crystal & symmetry & case & theory & remark & result & measured \\
\hline
Sn$_{2}$NiF$_{6}$ & #147 & - & LDA & - & magnetic moment 0.22 μ_B/atom & - \\
Ga$_{5}$NAs$_{4}$ & #82 & - & PBEsol & - & elastic constant C$_{13}$ 61.21 GPa; elastic constant C$_{33}$ 128.0 GPa; elastic constant C$_{44}$ 63.34 GPa; Voigt-Reuss-Hill Poisson ratio ν$_{VRH}$ 0.253; empirical-model Hv 7.413 GPa; longitudinal sound speed in the polycrystalline material 5.169 km/s & - \\
NiTi martensite & - & +2% [100] uniaxial strain, lateral dimensions fixed & r2SCAN & - & D(E) averaged from about 0.2 eV below to about 0.2 eV above E$_{F}$ 0.559 states/eV per atom; mean Fermi speed 2.652 10⁵ m/s; E$_{strained}$ − E$_{unstrained}$ 3.789 meV atom⁻¹; uniaxial normal stress (compression negative) 4.126 GPa & - \\
Hf3C2F & P-3m1 & - & r²SCAN+D3(BJ)-ATM & - & computed VBM–CBM gap 0.00 eV & - \\
La2Au & Fm-3m & - & r2SCAN & - & cell volume per atom 33.4 Å³/atom & - \\
Au2In2BiSb & P-4m2 & +3% biaxial strain in the (001) plane & PBEsol & - & lowest zone-center optical phonon frequency (negative if imaginary) 40.24 cm-1 & - \\
PdAu$_{2}$ & #12 & - & PBEsol & - & lowest zone-center optical phonon frequency (negative if imaginary) 82.93 cm-1 & - \\
In$_{4}$N$_{3}$Sb & #160 & - & GFN1-xTB (tight binding) & doubtful: this method may have relaxed the cell to another structure than the given one; without LO-TO splitting & highest phonon wavenumber at q = 0 (without LO–TO splitting) 467 cm-1 & - \\
ZnHg$_{5}$S$_{2}$Te$_{4}$ & #156 & - & LDA & - & computed VBM–CBM gap 0.00 eV & - \\
Sr$_{6}$N$_{2}$BiSb & #225 & - & PBEsol & - & theoretical density 5.343 g cm⁻³; average nearest-neighbour interatomic distance 2.794 Å; unit cell dimension a 10.32 Å; average distance d$_{avg}$ from Bi to the 12 nearest atoms 3.649 Å; average distance d$_{avg}$ from Sb to the 12 nearest atoms 3.649 Å & - \\
MgCdGe2P4 & I-4 & - & PBEsol & - & formation energy -0.19 eV atom⁻¹ & - \\
AuAgCu & #44 & - & r²SCAN+D3(BJ)-ATM & - & formation energy 0.02 eV atom⁻¹ & - \\
ScMo$_{5}$ & #12 & (001) biaxial strain, ε$_{∥}$ = +1.5%, ε$_{⊥}$ = 0 & r2SCAN & without LO-TO splitting & highest phonon wavenumber at q = 0 (without LO–TO splitting) 280 cm-1 & - \\
hexagonal gallium(III) sulfide & - & biaxially strained by -2% in the (0001) plane & r²SCAN+SOC & - & computed VBM–CBM gap 2.33 eV & unstrained Ga2S3 (monoclinic, Cc): band gap = 3.05 eV (single crystal, 300 K, thermoreflectance) \\
RbMgTlF$_{4}$ & #107 & biaxially strained by +2.4% in the (001) plane & r²SCAN+D4 & - & cell volume per atom 16.6 Å³/atom & - \\
SrGa$_{6}$ & #123 & - & PBEsol & - & lowest zone-center optical phonon frequency (negative if imaginary) -36.85 cm-1 & - \\
Zn2AsI & I-42d & - & HSEsol & - & computed VBM–CBM gap 2.12 eV & - \\
LaPd4Al3 & R-3m & - & HSE06 & - & lowest zone-center optical phonon frequency (negative if imaginary) 76.19 cm-1 & - \\
CsNa2RhCl6 & R-3 & - & HSE06 & - & computed VBM–CBM gap 3.75 eV & - \\
ordered In$_{0.2}$Ga$_{0.8}$As$_{0.8}$P$_{0.2}$ & #44 & - & PET-MAD-S 1.6 (machine-learned potential) & - & incompressibility 64 GPa & - \\
CsLiSnS$_{2}$ & #12 & - & PBEsol & - & incompressibility 16 GPa & - \\
trititanium aluminide & #139 & - & PBEsol & - & D(E) averaged from about 0.2 eV below to about 0.2 eV above E$_{F}$ 1.042 states/eV per atom; mean Fermi speed 2.151 10⁵ m/s; intraband plasma frequency ω$_{p}$ (isotropic average) 3.364 eV; ħω_p,ab 3.775 eV; directionally averaged resistivity–mean free path product 12.21 10⁻¹⁶ Ω m²; product of resistivity and electron mean free path in the ab plane 9.645 10⁻¹⁶ Ω m² & - \\
ordered Ge$_{0.25}$Sn$_{0.75}$ & #67 & - & PBEsol & - & D(E) averaged from about 0.4 eV below to about 0.4 eV above E$_{F}$ 0.173 states/eV per atom; ω$_{max}$(Γ) of the simulation cell 223.4 cm-1 & - \\
In$_{3}$BP$_{3}$Sb & #38 & - & PET-MAD-S 1.6 (machine-learned potential) & - & Debye temperature from elastic wave velocities 307.7 K & - \\
LiNbO3-type zinc metastannate & - & +2.25% [0001] uniaxial strain, lateral dimensions fixed & r2SCAN & - & lowest zone-center optical phonon frequency (negative if imaginary) 99.34 cm-1; average high-frequency dielectric constant 4.398; long-wavelength refractive index n$_{∞}$ averaged over polarisation directions 2.097 & - \\
BiInS$_{3}$ & #36 & - & rVV10 & - & formation energy -0.56 eV atom⁻¹ & - \\
GaAl$_{4}$N$_{2}$P$_{3}$ & #119 & biaxially strained by -0.8% in the (001) plane & SG4 & - & lowest zone-center optical phonon frequency (negative if imaginary) 79.86 cm-1 & - \\
Sn$_{3}$Pb$_{2}$SeTe$_{4}$ & #12 & - & GAM & - & mixing enthalpy with respect to C2/m Pb$_{5}$SeTe$_{4}$ and C2/m Sn$_{5}$SeTe$_{4}$ 2.618 meV atom⁻¹ & - \\
In$_{4}$PNSb$_{2}$ & #38 & - & AM05 & - & cell volume per atom 27.3 Å³/atom & - \\
ordered Cd$_{0.6}$Mg$_{0.4}$S$_{0.2}$Te$_{0.8}$ & #160 & - & PET-OMAD-S+D3(BJ) (machine-learned potential) & - & lowest zone-center optical phonon frequency (negative if imaginary) 18.94 cm-1; lattice thermal conductivity at 300 K, averaged over x, y and z 2.339 W m⁻¹ K⁻¹; basal-plane (⊥ c) lattice thermal conductivity at T = 300 K 2.669 W m⁻¹ K⁻¹; phonon thermal conductivity along the c-axis at 300 K 1.678 W m⁻¹ K⁻¹; orientation-averaged phonon thermal conductivity at 300 K for isotopically pure material 2.370 W m⁻¹ K⁻¹ & - \\
NiZnGa & #47 & - & HSE06 & without LO-TO splitting & highest phonon wavenumber at q = 0 (without LO–TO splitting) 294 cm-1 & - \\
Cs2TiIBr4Cl & I4mm & - & MS1 & - & cell volume per atom 38.6 Å³/atom & - \\